Crystal  Symmetry  System  Method  Remark  Result  measured
Cd4ZnSeTe4  #160  -  DFT-PBEsol  -  volume per atom 31.6 Å³/atom  -
Zr2ZnAl  #123  -  MACE-MPA-0 (machine-learned potential)  -  elastic stiffness c44 77.51 GPa; Poisson's ratio (Hill) 0.297; aggregate compressional wave velocity VP 5.243 km/s; transverse elastic wave velocity in the polycrystal 2.817 km/s; elastic Debye temperature θD 350.8 K  -
ordered AlP0.5As0.5  #115  -  DFT-HSE06  -  calculated band gap 1.93 eV  -
Cs2RbKCl2F2  #10  -  DFT-r2SCAN  -  D_calc 3.179 g/cm³; average nearest-neighbor distance ⟨dNN⟩ 3.086 Å; unit-cell parameter a 7.744 Å; lattice constant b 4.548 Å; unit cell dimension c 7.791 Å; interaxial angle β in the conventional cell 108.1 degrees  -
Rh4Ni  I4/m  at 5 GPa  LDA (VWN)  -  N(E) within ~0.2 eV of EF 1.477 states/eV per atom  -
Pd4Ag3Au  R-3m  -  SevenNet-l3i5 (machine-learned potential)  -  formation energy per atom -0.07 eV atom⁻¹  -
tetragonal double perovskite Sr2GaSbO6  -  -  DFT (LDA)  -  average high-frequency dielectric constant 4.408; n∞ (orientational average) 2.099; linear birefringence (e-ray index minus o-ray index) 0.005  -
SnGe2S6  #15  -  DFT-PBEsol  -  elastic Debye temperature θD 213.6 K  -
GaAlAsSb  P3m1  at 2 GPa  DFT-PBEsol  -  volume per atom 24.9 Å³/atom  -
γ-germanium monoselenide  -  -  r2SCAN+rVV10  doubtful: the gap is so narrow that the bands may be crossed or inverted  calculated minimum direct band gap 0.290 eV  GeSe (Pnma): smallest direct gap = 1.15 eV (single crystal, room-temperature absorption)
Sn7Ge6Si3  Pm  -  r2SCAN+rVV10  -  formation energy per atom 0.09 eV atom⁻¹  -
TiNbMoIr  #216  -  AM05  -  formation energy per atom -0.49 eV atom⁻¹  -
VCoGe  #216  -  DFT-HSE06  -  volume per atom 13.4 Å³/atom  -
Ba2LaSbO6  #225  -  DFT-PBEsol  without LO-TO splitting  highest optical phonon frequency at Γ 736 cm^-1  -
NaLi3Zn2Ge2Se8  #1  -  DFT-PBEsol  -  mean nearest-neighbour (NN) distance of sodium for a coordination number of 4 2.819 Å  -
MgCuP  #129  -  DFT-PBEsol  -  elastic stiffness c44 59.02 GPa; Poisson's ratio (Hill) 0.295; aggregate compressional wave velocity VP 6.070 km/s; transverse elastic wave velocity in the polycrystal 3.270 km/s; elastic Debye temperature θD 442.8 K  -